C21H15NO8 (P1): calculated and measured properties

Volume: calculated: r2SCAN+rVV10 9.44 Å³/atom | expt.: 10.15 Å³/atom (294 K, diffraction)